Simulation summary

When Pb1 Si5 Sn2 [Cmm2] ((001) in-plane biaxial strain of +2%, no out-of-plane cell relaxation) is calculated with r²SCAN, the mean nearest-neighbour distance is 2.525 Å, the shortest center-to-vertex distance in the Pb coordination polyhedron is 2.657 Å and the distance from Pb to its farthest first-shell neighbor is 2.799 Å.
When Ag3 K1 O2 [P-3m1] is calculated with GGA-PBE, the V/N is 23.9 Å³ per atom.
When BaSnO3 [Imma] (-1.6% uniaxial strain along [001]) is calculated with GGA-PBEsol, the distance from Sn to its farthest first-shell neighbor is 2.071 Å.
When B2 Co1 Ni1 [P2_1/m] (uniaxial strain ∥ [100]: -0.5%) is calculated with GGA-PBEsol, the distance from Co to its farthest first-shell neighbor is 2.131 Å and the mean transverse normal strain is 0.167 %.
We ran HSE on Mg4 O8 Sn1 Ti1 [F-43m] and found that its calculated E_gap is 4.78 eV.
We ran PBE+D3(BJ) on S3 Se5 Sn3 Ti1 [P3m1] ((0001) in-plane biaxial strain of +1%, no out-of-plane cell relaxation) and found that its calculated E_gap is 0.26 eV.
We ran r²SCAN on ordered Hf0.375Zr0.625N [P-6m2] and found that its V/N is 11.9 Å³ per atom.
We ran LDA on a 2D slab of S3 Sb2 and found that its valence band maximum below the vacuum level is 5.79 eV.
When Ba2 La1 O6 Ta1 [C2/m] (+2% (001) biaxial strain) is calculated with PBEsol0, the calculated lowest direct bandgap is 5.831 eV.
We ran PET-MAD-S 1.6 (machine-learned potential) on Al11 Ti3 W2 [P4mm] and found that its bulk modulus is 118 GPa.
We ran HSE06@PBE on Al2PAs [P3m1] (+1% biaxial strain in the (0001) plane) and found that its calculated E_gap is 2.38 eV.
We ran r²SCAN on O5 Sb2 [P2_1/c] and found that its V/N is 11.4 Å³ per atom. Experimentally, O5 Sb2 (C2/c) has a volume of 11.37 Å³/atom (diffraction).
We ran HSE on ordered SnS1.5Se0.5 [P3m1] and found that its calculated lowest direct bandgap is 1.785 eV.
When 2H-WSe2 [P6_3/mmc] (-1% (0001) biaxial strain) is calculated with GGA-PBEsol, the calculated E_gap is 0.85 eV. When unstrained WSe2 (2H, P63/mmc) is measured, the band gap is 1.2 eV (bulk, indirect).
When cubic NbN is calculated with GGA-PBE, the D_calc is 8.232 g/cm^3, the mean nearest-neighbour distance is 2.209 Å, the unit-cell edge length a is 4.418 Å and the minimum nearest-neighbour distance for Nb is 2.209 Å. When it is measured, the density is 8.4 g/cm³ (NaCl type) and a = 4.39 Å (δ, cubic).
We ran GGA-PBEsol on a sheet of HfZrBi2ICl and found that its mean density of states in a window of roughly ±0.2 eV centred on EF is 0.517 states/eV per atom.
When K2 Ni3 O6 Pd1 [C2/m] is calculated with r²SCAN, the maximum spin magnetic moment on a single atom is 0.070 Bohr magnetons.
When C2 Mn1 Ta1 [Amm2] (cell parameters taken from MnVC2) is calculated with PW91, the calculated E_gap is 0.00 eV.
When AuAlO3 [C2/c] is calculated with WC, the conduction-band effective mass is 0.98 m₀.
When Al6 As1 N3 P2 [P31m] is calculated with LDA, the D_calc is 3.147 g/cm^3, the mean nearest-neighbour distance is 2.021 Å, the unit-cell edge length a is 5.990 Å, the lattice parameter c is 5.786 Å and the average first-shell bond length around the Al site is 2.009 Å.
We ran MACE-MPA-0 (machine-learned potential) on Mg1 O6 Pt3 [Cmmm] and found that its V/N is 11.6 Å³ per atom.
When ilmenite-type SnMnO3 (under 7.5 GPa) is calculated with revPBE, the maximum spin magnetic moment on a single atom is 4.516 Bohr magnetons.
When Al4 N1 P3 [P-43m] is calculated with GGA-PBE, the calculated E_gap is 0.56 eV.
We ran GGA-PBE on Ga1 In1 O3 [R-3] (uniaxial strain ∥ [1-100]: -2.4%) and found that its conduction-band effective mass is 0.18 m₀.
When fluorite-type SiO2 [Fm-3m] is calculated with PBE0@PBE, the calculated lowest direct bandgap is 4.353 eV. Measurements on SiO2 (P42/mnm) find an optical gap of 8.75 eV (single crystal, 290 K, optical absorption threshold).
We ran rSCAN on rhombohedral Bi and found that its V/N is 36.8 Å³ per atom. In the lab, it shows a volume of 35.07 Å³/atom (78 K, diffraction).
We ran GGA-PBE on MnCoB2 [Pmn21] (+1.2% uniaxial strain along [001]) and found that its V/N is 8.1 Å³ per atom.
We ran RPBE on AlB2-type TiB2 [P6/mmm] (-1% (11-20) biaxial strain) and found that its V/N is 8.6 Å³ per atom. Experiment gives unstrained TiB2 (P6/mmm) a volume of 8.59 Å³/atom (diffraction).
When Al2 Ga1 Sb3 [Imm2] (uniaxial strain ∥ [010]: +2%) is calculated with GGA-PBE, the unit-cell edge length a is 4.406 Å, the unit cell dimension b is 13.47 Å, the lattice parameter c is 6.163 Å, the D_calc is 4.438 g/cm^3, the mean nearest-neighbour distance is 2.697 Å and the shortest center-to-vertex distance in the Ga coordination polyhedron is 2.696 Å.
When ordered PbS0.5Te0.5 [P4/nmm] (under 4.5 GPa) is calculated with r²SCAN, the unit-cell edge length a is 4.334 Å, the lattice parameter c is 12.18 Å, the D_calc is 8.335 g/cm^3, the mean nearest-neighbour distance is 2.929 Å, the shortest center-to-vertex distance in the S coordination polyhedron is 2.876 Å and the distance from S to its farthest first-shell neighbor is 3.064 Å.
When Mg3 P1 Sb1 [P3m1] (under 2 GPa) is calculated with PET-MAD-S 1.6+D3(BJ) (machine-learned potential), the V/N is 21.4 Å³ per atom.
When Ga2Al2N2AsP [P2] (+1.5% biaxial strain in the (001) plane) is calculated with MACE-MPA-0 (machine-learned potential) (remark: doubtful: it relaxed to a cell whose proportions differ from the given one's by over 8%), the strain energy is 2.660 meV per atom and the average in-plane normal stress (+ tensile, − compressive) is 1.780 GPa.